DFT results

| Compound | Space group | Functional | V/N [Å^3/atom] | lab value |
|---|---|---|---|---|
| monoclinic WMnO4 | C2/c | r2SCAN+U+rVV10 | 11.4 | WMnO4 (P2/c): volume = 11.58 Å³/atom (diffraction) |
| orthorhombic InScGe | Cmcm | r2SCAN | 20.8 | - |
| tetragonal Pu3AgRb4O12 | I4/m | r2SCAN+U | 16.1 | - |
| orthorhombic NiSc3B7 | Cmcm | r2SCAN | 9.8 | - |
| TbHoZn2As2O2 | P4mm | r2SCAN | 17.1 | - |
| orthorhombic RhBiO3 | Cmcm | r2SCAN | 12.2 | - |
| tetragonal Au5Co | P4/mmm | r2SCAN | 16.6 | - |
| Cu3Nb(PO4)4 | Pm | r2SCAN | 12.7 | - |
| LaCoPdGe2 | I-4m2 | r2SCAN | 18.6 | - |
| monoclinic Rb3CsP2O7 | C2/m | r2SCAN | 18.3 | - |
| monoclinic Pu3MgBa4O12 | C2/m | r2SCAN | 15.9 | - |
| cubic GdNaK2Cl6 | Fm-3m | r2SCAN+rVV10 | 29.4 | - |
| orthorhombic Pt5Fe3 | Ibam | r2SCAN | 14.4 | - |
| Zr5Sn3O | P63/mcm | r2SCAN | 19.8 | - |
| trigonal PdCu2Tl3Br8 | P-3m1 | r2SCAN+U+rVV10 | 29.2 | - |
| terlinguaite (Hg2OCl) | - | r2SCAN | 20.8 | volume = 20.13 Å³/atom (diffraction) |
| La6Sb5S | C2/m | r2SCAN+rVV10 | 33.2 | - |
| tetragonal Zn3Rh4Ta | P4/mmm | r2SCAN | 13.9 | - |
| orthorhombic RhCa2Sr | Cmcm | r2SCAN | 32.1 | - |
| CaSn2Sb | P4/mmm | r2SCAN+rVV10 | 26.7 | - |
| triclinic C12H16FNO4 | P-1 | r2SCAN+rVV10 | 8.4 | - |
| monoclinic AuBiRbCl6 | C2 | r2SCAN+rVV10 | 32.2 | - |
| Sr2LaIn | P4mm | r2SCAN | 41.9 | - |
| Ca2RuZn6 | P-3m1 | r2SCAN | 17.9 | - |
| hexagonal Al3IrCa3Ge2 | P-62m | r2SCAN | 20.1 | - |
| orthorhombic Cs5AsO4F2 | Amm2 | r2SCAN+rVV10 | 24.6 | - |
| orthorhombic Zn2Gd | Imma | r2SCAN | 20.1 | - |
| orthorhombic Pd3V2 | Cmcm | r2SCAN | 14.5 | - |
| monoclinic PuCd2Rb2Te4 | C2/m | r2SCAN+rVV10 | 35.9 | - |
| orthorhombic InLa2 | Cmcm | r2SCAN | 31.7 | - |
| monoclinic Au3Ag4Pd | C2/m | r2SCAN | 17.0 | - |
| rhombohedral RhRbSeS | R3m | r2SCAN | 22.6 | - |